First-principles data

According to r²SCAN, Ba2CaMg (space group P4mm) has a R(450 nm) of 49 %, a R(550 nm) of 57 %, a R(633 nm) of 62 % and a R(650 nm) of 63 %. At the r²SCAN level, ilmenite-type magnesium metastannate shows an elastic modulus c11 of 307 GPa, an elastic modulus c12 of 129 GPa, an elastic modulus c13 of 84.8 GPa, an elastic modulus c33 of 247 GPa, an elastic modulus c44 of 76.4 GPa and an elastic modulus c14 of 10.6 GPa. At the r²SCAN level, Sr2Ni2As2N (space group C2/m) shows a B_0 of 70 GPa. At the r²SCAN level, Mg2Ni3In3 (space group P63/mcm) shows a main component V_zz of the EFG tensor at Mg of -0.40 ×10²¹ V/m², a Mg quadrupolar asymmetry parameter η_Q of 0.00, a Mg NQCC (absolute value) of 1.93 MHz, a highest nuclear quadrupole resonance frequency of magnesium of 0.579 MHz, a main component V_zz of the EFG tensor at Ni of -2.28 ×10²¹ V/m² and a Ni quadrupolar asymmetry parameter η_Q of 0.52. According to r²SCAN, Mg3Ir3Si8 (space group F-43m) has a B_0 of 139 GPa. According to r²SCAN+rVV10, Tl2CuVS4 (space group Fddd) has a mean Bader basin volume V_Bader of Tl of 29.4 Å^3, a mean Bader basin volume V_Bader of Cu of 13.1 Å^3, a mean Bader basin volume V_Bader of V of 9.3 Å^3 and a mean Bader basin volume V_Bader of S of 27.5 Å^3. At the r²SCAN+U level, Ca2HfVO6 (space group P2_1/c) shows a saturation magnetisation μ_0M_s of 0.099 T. At the r²SCAN+rVV10 level, RbKPoSe4 (space group Cm) shows a K NQCC (absolute value) of 1.23 MHz, a highest nuclear quadrupole resonance frequency of potassium of 0.663 MHz, a main component V_zz of the EFG tensor at Po of -241 ×10²¹ V/m² and a Po quadrupolar asymmetry parameter η_Q of 0.03. At the r²SCAN+rVV10 level, La3AsSe6 (space group Cmc2_1) shows a ⟨q_Bader⟩(La) of 1.86 e, a ⟨q_Bader⟩(As) of 0.61 e and a ⟨q_Bader⟩(Se) of -1.03 e. According to r²SCAN, Mg8In5Sn (space group I-4) has a hyperbolic bandwidth of 0.00 eV and a mean ε2 over 800–2500 nm (interband only, no Drude term) of 90. At the r²SCAN level, La2Pd4GeP3 (space group P-4m2) (remark: metallic, and in good metals electrons carry most of the heat) shows a K/G of 2.92, a v_l of 4.85 km/s, a transverse elastic wave velocity v_t of 2.35 km/s, a Debye-averaged speed of sound of 2.64 km/s, a Debye temperature T_D of 299 K and a κ_L,min of 0.77 W m⁻¹ K⁻¹. At the r²SCAN level, SrNi2P2 (space group P4/nmm) shows a real permittivity ε′ at 633 nm of -4.3 and an Im(ε) at 633 nm of 9.4. At the r²SCAN+rVV10 level, In8Te12S3 (space group C2/c) shows an electron m* (∥ a) of 0.22 m_e, an effective electron mass along c* of 0.92 m_e and an effective electron mass in the b direction of 1.0 m_e. According to r²SCAN, Sc3HfFe8 (space group R3m) has an absolute value of the spin moment μ_S at the Sc site (SOC included) of 0.70 μ_B, an absolute value of the spin moment μ_S at the Hf site (SOC included) of 0.74 μ_B, an absolute value of the spin moment μ_S at the Fe site (SOC included) of 2.46 μ_B and a net spin moment μ_S from a spin-orbit calculation of 13.66 μB per formula unit. According to r²SCAN+rVV10, Na4GeSe4·14H2O (space group C2) has an electron effective mass of 0.66 m_e. According to r²SCAN, CaPd3Cu2 (space group P6/mmm) has an imaginary part of the interband dielectric function at 0.5 eV of 16, an imaginary part of the interband dielectric function at 0.75 eV of 14, an imaginary part of the interband dielectric function at 1 eV of 40, an imaginary part of the interband dielectric function at 1.25 eV of 36, an imaginary part of the interband dielectric function at 1.5 eV of 32 and an imaginary part of the interband dielectric function at 2 eV of 20. At the r²SCAN+rVV10 level, Cs2Ta3Cl9 (space group C2/m) shows a heat of formation of -1.83 eV atom⁻¹. At the r²SCAN level, La2Y2Rh3 (space group I2_13) shows a mean Bader basin volume V_Bader of La of 23.4 Å^3, a mean Bader basin volume V_Bader of Y of 16.4 Å^3 and a mean Bader basin volume V_Bader of Rh of 30.2 Å^3. According to r²SCAN+U, CaCuGeO4·H2O (space group P2_1/c) has a shortest O–H bond length of 0.99 Å, a shortest Ge–O bond length of 1.74 Å, a shortest Cu–O bond length of 1.92 Å and a shortest Ca–O bond length of 2.31 Å. According to r²SCAN, erbium monosilicide (space group Pnma) has a V/N of 20.8 A^3/atom. As measured, ErSi (Cmcm) has a volume of 20.49 Å³/atom (diffraction). According to r²SCAN+rVV10, Cs2CaTe2 (space group Ibam) has a shortest Ca–Te bond length of 3.04 Å and a shortest Cs–Te bond length of 3.80 Å. At the HSE06 + SOC level, Cu2HgGeSe3S (space group Cm) shows a hole effective mass along the heaviest direction of 1.2 m_e, a hole DOS mass m_dh of 0.63 m_e and a hole effective density of states (Nv) at 300 K of 1.3e+19 per cm³. According to r²SCAN, Y2ScIr2 (space group C2/m) has an imaginary part of the interband dielectric function at 3 eV of 15 and an imaginary part of the interband dielectric function at 5 eV of 8.4. According to r²SCAN, SrCo2Ga (space group R-3m) has a Co NQCC (absolute value) of 21.8 MHz, a highest nuclear quadrupole resonance frequency of cobalt of 4.67 MHz, a main component V_zz of the EFG tensor at Ga of 14.6 ×10²¹ V/m², a Ga quadrupolar asymmetry parameter η_Q of 0.00, a Ga NQCC (absolute value) of 60.5 MHz and a highest nuclear quadrupole resonance frequency of gallium of 30.3 MHz. According to r²SCAN, CuAgAl (space group P2_1/m) has a mean Bader basin volume V_Bader of Cu of 14.5 Å^3, a mean Bader basin volume V_Bader of Ag of 19.0 Å^3 and a mean Bader basin volume V_Bader of Al of 9.9 Å^3. According to r²SCAN+rVV10 shifted to the HSE06 gap, C24H12B2N4S4 (space group P-1) has a principal refractive index at 589 nm (55° from b) of 1.59, a refractive index n for 589 nm light polarised at 32° to the c axis of 3.58 and a refractive index at 589 nm for light polarized at 16° to a of 2.18. According to HSE06, HoYN2 (space group R-3m) (remark: 4f levels left out) has a theoretical smallest valence-to-conduction band separation at the same k-point of 1.46 eV. According to r²SCAN shifted to the HSE06 gap, Pr2Fe2O3S2 (space group I4/mmm) has a n_⊥c (λ = 589 nm) of 2.44 and a n (E ∥ c, λ = 589 nm) of 2.21. At the r²SCAN+U level, MgVP2O7 (space group C2) shows a V/N of 10.9 A^3/atom. According to r²SCAN+rVV10, C15H10KNO5 (space group P2_1) has a ⟨q_Bader⟩(K) of 0.89 e, a ⟨q_Bader⟩(C) of 0.35 e, a ⟨q_Bader⟩(O) of -1.25 e, a ⟨q_Bader⟩(N) of -1.24 e and a ⟨q_Bader⟩(H) of 0.13 e. At the r²SCAN level, Cr5B2P (space group I4/mcm) shows a ⟨q_Bader⟩(Cr) of 0.72 e, a ⟨q_Bader⟩(B) of -1.09 e and a ⟨q_Bader⟩(P) of -1.44 e. According to r²SCAN, Hf2Zr4Ti (space group C2/m) has an elastic modulus c44 of 51.2 GPa, an elastic modulus c55 of 34.7 GPa, an elastic modulus c66 of 26.6 GPa, an elastic modulus c15 of -8.9 GPa, an elastic modulus c25 of -14.1 GPa and an elastic modulus c35 of 20.2 GPa.